DFT results

When BaAu2P4 (Fddd) is measured, the volume is 22.54 Å³/atom (293 K, diffraction). DFT (r2SCAN) gives the barium gold phosphide BaAu2P4 (space group Fddd) a cell volume per atom of 23 Å³/atom.
r²SCAN+rVV10 gives the potassium iridium sulfide KIrS2 (space group R-3m) a cell volume per atom of 20 Å³/atom.
r²SCAN+rVV10 gives the (1 2 0) face of indium telluride In4Te3 (space group Pnnm) an E_surf of 0.5 J/m^2.
hybrid DFT (HSE06) gives Ho3NTe3 (space group Pnma) (remark: 4f levels left out) a computed VBM–CBM gap of 0.9 eV.
r²SCAN+rVV10 gives the (4 0 -1) face of TeSe4I (space group C2/m) (remark: perhaps lowered by a distortion) an E_surf of 0.2 J/m^2.
DFT (r2SCAN) predicts that MgGa5 (space group P-62m) has a ρ of 5.67 g/cm³, a decomposition energy ΔE_d (compound minus competing phases) of 148 meV/atom, a cohesive energy (E_coh) of 2.58 eV per atom and an electronic DOS g(E_F) of 0.37 per eV per atom.
r²SCAN+rVV10 predicts that LiGaTeS (space group I2_12_12_1) has a shear elastic modulus of 20 GPa and a Young modulus of 51 GPa.
hybrid DFT (HSE06) gives La3GaTe2 (space group C2/m) a computed VBM–CBM gap of 0.0 eV.